Calculated properties

VAsCl in Amm2 by PBE+D3(BJ) -> lattice constant a 13.22 Å, b-axis length 3.119 Å, c-axis length 5.136 Å, mass density 5.059 g/cm³, average nearest-neighbour interatomic distance 2.473 Å, shortest As nearest-neighbour distance 2.568 Å
Ruddlesden–Popper Sr₃V₂O₇ in I4/mmm by PBE+U -> highest spin magnetic moment among all atomic sites 0.970 μB
orthorhombic indium aluminum nitride (InAlN₂) in Pmc2₁ by HSE06@PBE -> calculated bandgap 2.49 eV [expt.: Al0.5In0.5N (alloy, wurtzite, P63mc): optical gap = 2.56 eV (film, sputtered on sapphire, degenerate n-type 10^20-10^21 cm-3, Burstein-Moss shifted)]
rock-salt ScN, -3% (001) biaxial strain by DFT-PBEsol -> E(ε) − E(0) 34.42 meV atom⁻¹, mean biaxial stress (tension positive) -17.43 GPa
tetragonal GeSi₃ in P4̄m2, -3% (100) biaxial strain by MACE-MPA-0 (machine-learned potential) -> mean atomic volume 20.2 Å³ per atom
hexagonal zirconium nitride (ZrN) in P6₃/mmc, +2.25% (101̄0) biaxial strain by rev-vdW-DF2 -> calculated bandgap 0.00 eV [expt.: unstrained ZrN (Fm-3m): band gap = 0 eV (a metal, no gap)]
orthorhombic titanium vanadium oxide (TiVO₄) in Cmmm, -2.4% (100) biaxial strain by PBE+U -> average DOS within approximately ±0.2 eV of the Fermi level 0.362 states/eV per atom, degree of spin polarisation around EF 100 %, highest spin magnetic moment among all atomic sites 1.048 μB
tetragonal strontium lead titanium oxide (Sr₂PbTiO₆) in P4/mmm by MACE-MPA-0 (machine-learned potential) (remark: without LO-TO splitting) -> top zone-centre optical mode 721 cm-1
D022-ordered Ni₃Cr by PW91 (remark: not the ground state) -> magnetization M 0.31 μB/atom
tetragonal intermetallic TiNi₁₅Al₄ in P4/mmm, +1.5% biaxial (110) strain at constant perpendicular cell length by DFT-PBEsol -> E(ε) − E(0) 6.931 meV atom⁻¹, mean biaxial stress (tension positive) 6.705 GPa
rhombohedral yttrium gallium oxide (YGa₃O₆) in R3 by RPBE (remark: doubtful: it includes the strain energy of another functional's geometry) -> ΔEf -2.02 eV/atom
rhombohedral InAlNSb in R3m, -2% (0001) biaxial strain by DFT (LDA) -> mean atomic volume 20.4 Å³ per atom